[CHGNet 0.3.0 (machine-learned potential)] InAlSb2 (R3m), -3% axial strain in the [0001] direction: volume = 33.1 Å³/atom
[PBE+rVV10L] zinc-blende SiGe (F-43m) (remark: without LO-TO splitting): top optical phonon = 402 cm-1; vs expt.: Si0.5Ge0.5 (diamond-type random alloy, Fd-3m): highest zone-centre phonon = 490 cm⁻¹ (film, 300 K, Raman scattering)
[GGA-PBEsol] rock salt lithium chloride, +2% (111) biaxial strain: volume = 16.7 Å³/atom; vs expt.: unstrained LiCl (Fm-3m): volume = 17.00 Å³/atom (diffraction)
[PET-OMAD-S+D3(BJ) (machine-learned potential)] silver copper sulfide (Cmcm), -3.6% (010) biaxial strain (remark: doubtful: it relaxed to a cell whose proportions differ from the given one's by over 8%; without LO-TO splitting): top optical phonon = 331 cm-1
[GGA-PBEsol] Ti3VO8 (Cmmm): lattice constant a = 6.462 Å, lattice constant b = 6.494 Å, lattice constant c = 5.828 Å, density = 4.380 g/cm³, mean distance to the nearest neighbour = 1.925 Å, shortest distance from Ti to its first shell of neighbours = 1.937 Å
[SevenNet-l3i5 (machine-learned potential)] alpha-lithium aluminum oxide: bulk modulus = 141 GPa
[GGA-PBEsol] TiRuP (P-62m), at 2 gigapascals: lattice constant a = 6.191 Å, lattice constant c = 3.618 Å, density = 7.463 g/cm³, mean distance to the nearest neighbour = 2.436 Å, mean distance from the P site to its 9 nearest neighbours = 2.494 Å; vs expt.: TiRuP (ordered Fe2P type, P-62m) at ambient pressure: a = 6.325, c = 3.542 Å
[PBE+D3(BJ)] CdCl2 (P42/nmc) (remark: doubtful: the cell is unstable against strain in DFT): elastic constant C11 = 42.37 GPa, elastic constant C12 = 50.22 GPa, elastic constant C13 = 23.52 GPa, elastic constant C33 = 19.81 GPa, elastic constant C44 = -0.11 GPa